First-principles data

PBEsol gives Nb2Zr3HfC3N3 (space group Pm) a mean interatomic distance between hafnium and its 6 nearest neighbouring atoms of 2.272 angstrom and a mean interatomic distance between zirconium and its 6 nearest neighbouring atoms of 2.279 angstrom. r²SCAN gives neutral silicon on the iridium site in titanium iridium silicide (Ti3IrSi4) (space group Pm) (32 atoms per supercell) an average outward breathing displacement of the defect's nearest neighbours of 0.000 angstrom and a maximum change in position of a host atom of 0.299 angstrom. PBE gives ilmenite NaSbO3 (space group R-3) a mean atomic volume of 13.6 Å3/atom. Experiment gives it a volume of 12.92 Å³/atom (diffraction). PBE gives a (001) slab of NiLaBN (space group P4/nmm) (slab thickness = 22.4 Å) a ⟨dNN⟩ of 1.908 angstrom, a distance between the top and bottom atomic planes of the slab of 20.09 angstrom and a smallest interatomic separation of 1.443 angstrom. rev-vdW-DF2 predicts that ferroelectric TaLiO3 (space group R3c) has a calculated largest energy gap near the Fermi level of 3.806 eV and a calculated HOMO-LUMO gap of 3.806 eV. Experiment gives it a band gap of 4.8 eV (powder, UV-vis diffuse reflectance). PBE predicts that silicon substituting for nitrogen in LiH2N (space group Fddd) (25% Si doping) has a lattice parameter a of 7.498 angstrom, a lattice constant b of 7.982 angstrom, a cell parameter along the c axis of 10.84 angstrom, a doped-site bond distance d_avg, averaged over the 2 nearest neighbours of 1.529 angstrom and a ΔV/V (per-atom volumes) of 22.55 %. r²SCAN predicts that W4Ni intermetallic (space group Fmmm) has a density of states within about 0.4 eV of the Fermi energy of 0.546 states/eV per atom. PBEsol gives a (11-20) slab of ilmenite-type TiZnO3 (slab thickness = 10.1 Å) a calculated direct band gap of 2.665 eV. As measured, bulk TiZnO3 (R-3) has a band gap of 3.1 eV. CHGNet 0.3.0 (machine-learned potential) gives PbGeSi4 (space group P3m1) (remark: doubtful: it relaxed to a cell whose proportions differ from the given one's by over 8%) a mean atomic volume of 24.0 Å3/atom. PET-OMAD-S (machine-learned potential) predicts that a (010) slab of Pd2Au3Ag intermetallic (space group C2/m) (slab thickness = 12.8 Å) has a surface energy σ of 1.54 J/m². PBE gives the (110) surface of Heusler TiCo2Sn (space group Fm-3m) (4.2 Å film) a net magnetization of 0.00 Bohr magnetons per atom. PBEsol predicts that zinc substituting for aluminum in L12 Al3Y (1-in-24 replacement) has a lattice parameter a of 4.219 angstrom, a doped-site bond distance d_avg, averaged over the 12 nearest neighbours of 2.976 angstrom and a ΔV/V (per-atom volumes) of -0.158 %. r²SCAN predicts that chalcopyrite ZnSiAs2 (remark: doubtful: it includes the strain energy of another functional's geometry) has a ΔHf of -0.29 eV per atom. As measured, it has a formation enthalpy of -92.9 kJ/mol. LDA predicts that a two-dimensional crystal of SiH (space group P-3m1) (1L nanosheet) has an electron affinity of 3.16 eV. PBE+D3 predicts that a neutral Li vacancy in beta-LiPb (space group Pm-3m) (32-atom cell, Pb-rich) (remark: doubtful) has a ΔEf of 0.34 eV. PET-MAD-S 1.6 (machine-learned potential) predicts that tungsten substituting for arsenic in famatinite-type Cu3AsSe4 (1-in-4 replacement) has a substitution energy of -0.22 eV.